First-principles data

KF in Fm-3m, #225
functional: rev-vdW-DF2
TO phonon at Γ: 189 cm⁻¹
experiment: zone-centre TO phonon = 190 cm⁻¹ (cubic)

ScNdO$_{3}$ in Pnma, #62
functional: SCAN
volume: 13 Å³/atom
experiment: volume = 12.91 Å³/atom (diffraction)